DFT results

TiO(SO4)·H2O (P212121) / r²SCAN / mean atomic volume 10.8 Å3/atom
Ba1 S3 Zr1 (#221) / HSE06 / computed energy gap 1.21 eV [measured: Ba1 S3 Zr1 (Pnma): band gap = 1.92 eV (single crystal, 295 K, band-to-band photoluminescence)]
Cl5 F1 Fr2 V1 (#107) / HSE06 / highest V on-site moment magnitude within atom-centered spheres 0.76 μ_B
Au1 Ba1 Ge2 (#63) / r²SCAN (remark: metallic, and in good metals electrons carry most of the heat) / bulk modulus divided by modulus of rigidity 2.05 / longitudinal sound velocity 3.55 km/s / v_t 1.93 km/s / average acoustic velocity 2.15 km/s / Debye temp. 220 K / theoretical minimum κ_L 0.49 W/m·K
Sn4(C2O4)(PO4)2 (P21/c) / r2SCAN shifted to the HSE06 gap / static refractive index n(0) 1.87 / ε_∞ 3.48 / refractive index n (λ = 589 nm) 1.92 / double refraction at long wavelengths 0.108 / birefringence at 589 nm 0.126 / Abbe number 23
Ge2 Pd1 Ru1 Sr1 (#119) / r²SCAN / average interband ε₂ between 800 and 2500 nm 21
CsFeP4O12 (P21) / r2SCAN+U / formation energy -2.37 eV per atom
NbV2Sn (P4/mmm) / r²SCAN / Re ε_r at 633 nm wavelength 4.9 / imaginary part of the relative permittivity at 633 nm 32
La2 Ni5 Si3 (#72) / r²SCAN / mean net atomic charge of La from Bader analysis 1.52 e / mean net atomic charge of Ni from Bader analysis -0.56 e / mean net atomic charge of Si from Bader analysis -0.08 e
F4 Mo1 O2 Tl2 (#40) / r²SCAN / mean atomic volume 16.8 Å3/atom
Gd1 Rb1 Te4 (#125) / r2SCAN+rVV10 / largest spin magnetic moment in an atom-centered sphere 7.07 μ_B
Ir1 O6 Rb4 (#167) / r²SCAN / mean atomic volume 19.3 Å3/atom